First-principles data

Calculations on orthorhombic BaGeO₂(OH)₂ in Fdd2 with r2SCAN meta-GGA yield a ρ_calc of 4.41 g/cm^3, an E_compound − E_competing phases of -19 meV per atom and a crystal binding energy relative to isolated atoms of 4.71 eV/atom.
Calculations on orthorhombic PtGaAl in Cmce with r2SCAN meta-GGA yield a magnetization M of 0.00 μ_B/atom.
Calculations on monoclinic LiNi₂H₃ in C2/c with a learned potential, which relaxed it where DFT didn't yield a volume V from ML-potential-only geometry optimization of 6.40 Å³/atom, a formation energy of the structure optimised solely with a machine-learnt potential of -0.177 eV/atom and an energy above the convex hull after relaxation with a machine-learned potential alone of 23 meV per atom.
With r2SCAN meta-GGA, we obtain for trigonal Li₂GeF₆ in P321 an average volume per atom of 10.3 Å³/atom. As measured, Li2GeF6 (P321) has a volume of 10.48 Å³/atom (diffraction).
Calculations on Cs2HgSn in P1 with HSE06 hybrid DFT yield a computed band gap of 0.78 eV.
Calculations on orthorhombic Cd₂TaO₃(BO₃) in Cmcm with r2SCAN meta-GGA yield a magnetization M of 0.00 μ_B/atom.
With HSE06 hybrid DFT, we obtain for rhombohedral NiMnS₂ in R3̄m an E_f of -0.96 eV/atom.
Calculations on NiAs-type TiAs in P63/mmc with r2SCAN+rVV10 yield a ρ_calc of 5.84 g/cm^3, an E_compound − E_competing phases of 10 meV per atom, a crystal binding energy relative to isolated atoms of 5.06 eV/atom and a total density of states (TDOS) at E_F of 0.79 per eV per atom.